At the DFT-PBEsol level, the In2NAs(11-20) surface (#156) (7.7 Å thick layer) shows an E_vac − E_CBM of 4.6 eV.
According to DFT-PBEsol, the (010) surface of CoNiSi2 (Pmc21) (5.7 Å film) has a surface energy γ of 3.3 J/m².
According to DFT-PBE, VTaO4 (Cmmm) has a lattice parameter along the a axis of 6.618 Å, a b of 6.743 Å, a lattice constant c of 3.035 Å, a crystallographic density D_x of 7.255 g cm⁻³, an average nearest-neighbor distance ⟨d_NN⟩ of 2.003 Å and an average distance between Ta and its 6 nearest neighbours of 2.006 Å.
According to PET-OMAD-S (machine-learned potential), an isolated sheet of Ga2TeS has an in-plane ⟨Y_2D⟩ of 57.43 N/m.
At the DFT-PBE level, the (110) surface of InAl4 (I4/mmm) (4.2 Å film) (remark: doubtful) shows a DOS near E_F (about ±0.2 eV) of 0.566 states/eV per atom.
According to WC, La4CuNiO8 (#65) has a largest single-site spin moment (m_max) of 0.414 Bohr magnetons.
At the MACE-MPA-0 (machine-learned potential) level, a neutral molybdenum-site vacancy (V_Mo) in MoRu7 (#35) (32-atom simulation cell, Mo-rich chemical potentials) shows a defect formation enthalpy ΔH_f of 3.0 eV.
At the DFT-PBEsol level, the NaCoOTe(11-20) surface (#160) (4.9 Å thick layer) (remark: doubtful: the cells may differ in a second way, such as a distortion that only some of them made, so their differences needn't come from the stated change) shows a largest single-site spin moment (m_max) of 2.228 Bohr magnetons.
At the DFT-PBE level, the B2NAs(0 1 0) surface (#12) (3.9 Å thick layer) shows a surface energy γ of 1.1 J/m².
At the DFT-r2SCAN level, a neutral aluminum-on-indium antisite defect (Al_In) (site 4 of 5) in In5AlP4As2 (#156) (36-atom cell, chemical potentials of the pure elements) (remark: doubtful) shows a defect formation enthalpy ΔH_f of -0.7 eV.
According to HSE06@PBE, HfSnGe2Si2N8 (Pm) has a theoretical bandgap energy of 3.0 eV.
According to DFT-PBEsol, Pb2Si3Ge5 (#44) has a DOS near E_F (about ±0.4 eV) of 0.110 states/eV per atom.
Measurements on bulk GeO2 (rutile, P42/mnm) find a band gap of 4.68 eV (10 K, optical absorption). According to DFT-HSE06, the tetragonal GeO2(1 0 0) surface (4.4 Å thick layer) has a theoretical E_g^dir of 4.452 eV.
According to DFT-PBE, niobium incorporated on the tungsten sublattice (Nb_W) in 2H-WS2 (1-in-8 replacement) (remark: doubtful: it includes the strain energy of another functional's geometry) has an energy of substitution of -0.6 eV.
According to DFT-PBEsol, carbon incorporated on the phosphorus sublattice (C_P) (next to 3 Al and 1 Ga) in GaAlP2 (#156) (1-in-18 replacement) has a lattice parameter along the a axis of 3.809 Å, a lattice constant c of 6.268 Å, a mean distance between the dopant and its 4 nearest neighbours of 1.996 Å and an atomic volume change ΔΩ/Ω_0 of -2.974 %.
At the DFT-PBEsol level, an isolated sheet of MgZnCl4 shows a lattice parameter along the a axis of 3.570 Å, a b of 6.179 Å, an average nearest-neighbor distance ⟨d_NN⟩ of 2.461 Å, a z_max − z_min of the atomic positions of 2.748 Å and an average distance between Cl and its 3 nearest neighbours of 2.473 Å.
At the DFT-r2SCAN level, MnS (#225) shows a magnetic moment per atom of 2.5 Bohr magnetons per atom.
According to PBEsol+D3, an isolated sheet of MgSn3O4 (#38) (2L) (remark: doubtful) has a VBM depth below vacuum of 4.8 eV.
At the DFT-r2SCAN level, the IrSi2(1 1 1) surface (#225) (9.8 Å thick layer) shows a surface energy γ of 1.2 J/m².
According to PBE+D3(BJ), CeLaTeI2 (R3m) has a lattice parameter along the a axis of 4.397 Å, a lattice constant c of 32.65 Å, a crystallographic density D_x of 6.019 g cm⁻³, an average nearest-neighbor distance ⟨d_NN⟩ of 3.163 Å and an average interlayer distance d of 10.88 Å.
At the DFT-PBE level, a neutral silicon-on-carbon antisite defect (Si_C) (site 5 of 6) in TaSiC2 (#156) (36-atom cell, chemical potentials of the pure elements) (remark: doubtful: it includes the strain energy of another functional's geometry) shows a defect formation enthalpy ΔH_f of 2.5 eV.
According to DFT-PBE, Sc2BiO4Br (P4/mmm) has an elastic constant C13 of 53.12 GPa, an elastic constant C33 of 151.1 GPa, an elastic constant C44 of 4.99 GPa and a Poisson's ratio ν_H in the Hill approximation of 0.387.
According to PBE+D3, the chalcopyrite CuAlS2(1 1 0) surface (7.5 Å thick layer) has a VBM depth below vacuum of 5.5 eV.
According to MACE-MPA-0+D3(BJ) (machine-learned potential), Hf3ZrO8 (#1) has a volume of 11 Å3/atom.